First-principles data

Compound & Space group & System & Theory & Remark & Result & measured \\
\hline
Ga$_{2}$MgP$_{2}$ & R$\bar{3}$m & - & GGA-PBE & - & density 3.791 g/cm^3; nearest-neighbor distance averaged over all atoms 2.496 Å; lattice parameter a 3.779 Å; lattice parameter c 23.98 Å; P-site bond length averaged over the 6 nearest neighbours 2.593 Å & - \\
Co4GeSi3 & R3 & +0.75% biaxial strain in the (0001) plane & r²SCAN & - & volume 11.0 A^3/atom & - \\
Pb2LaTaO6 & R-3 & - & MACE-MPA-0+D3(BJ) (machine-learned potential) & - & elastic constant C$_{44}$ 41.45 GPa & - \\
Ti$_{8}$CN$_{3}$ & P2/m & +3% uniaxial strain along [010] & r²SCAN & - & lattice parameter a 4.933 Å; lattice constant b 3.147 Å; lattice parameter c 9.851 Å; density 4.745 g/cm^3; nearest-neighbor distance averaged over all atoms 2.069 Å; minimum distance from C to its nearest neighbors 2.090 Å & - \\
TaTiSiGe & Pmmn & +2.4% biaxial strain in the (100) plane & MACE-MPA-0 (machine-learned potential) & - & volume 16.2 A^3/atom & - \\
Al$_{2}$CS & P3m1 & on the lattice of Ga2CS & GGA-PBEsol & - & G$_{Hill}$ 56.13 GPa; Young's modulus (Voigt–Reuss–Hill average) 135.8 GPa; elastic constant C$_{13}$ 21.43 GPa; elastic constant C$_{44}$ 38.21 GPa; polycrystalline shear wave velocity 4.676 km s⁻¹ & - \\
Cu$_{2}$Li & I4/mmm & - & r²SCAN & doubtful: it includes the strain energy of another functional's geometry & E$_{f}$ 0.07 eV atom⁻¹ & - \\
TiZrO$_{4}$ & I$\bar{4}$m2 & +3% biaxial strain in the (001) plane & HSE & - & calculated lowest direct bandgap 3.752 eV & unstrained TiZrO4 (alloy, Pbcn): band gap = 3.65 eV (diffuse reflectance at room temperature) \\
beta-TaNO & - & - & SCAN & doubtful: it includes the strain energy of another functional's geometry & E$_{f}$ -2.16 eV atom⁻¹ & - \\
AlSc$_{2}$N$_{3}$ & Immm & -0.5% biaxial strain in the (001) plane & GGA-PBEsol & - & calculated lowest direct bandgap 1.498 eV & - \\
ScAlN2 & P-6m2 & - & r²SCAN & - & average electron effective mass 0.58 mₑ & - \\
zinc-blende GaP & F-43m & - & r²SCAN & - & calculated lowest direct bandgap 2.352 eV & smallest direct gap = 2.78 eV (298 K, at zone centre) \\
Cu$_{2}$PtAl & P2/m & - & GGA-PBE & - & density 10.69 g/cm^3; nearest-neighbor distance averaged over all atoms 2.607 Å; lattice parameter a 4.389 Å; lattice constant b 2.814 Å; lattice parameter c 4.592 Å; β (conventional cell) 107.0 ° & - \\
LaTbTe$_{6}$ & - & two-dimensional (2D) nanosheet, +1.6% biaxial strain in its plane & GGA-PBEsol & - & magnetic moment 0.76 μB per atom & - \\
W$_{3}$S$_{5}$Te & - & two-dimensional (2D) nanosheet, -0.75% biaxial strain in its plane & GGA-PBEsol & doubtful & electron affinity χ 3.35 eV & - \\
Cs$_{2}$O$_{6}$IBr & Cm & -2% biaxial strain in the (001) plane & SevenNet-0 (machine-learned potential) & - & strain energy 1.227 meV per atom; mean in-plane stress σ$_{∥}$ (positive = tensile) -0.466 GPa & - \\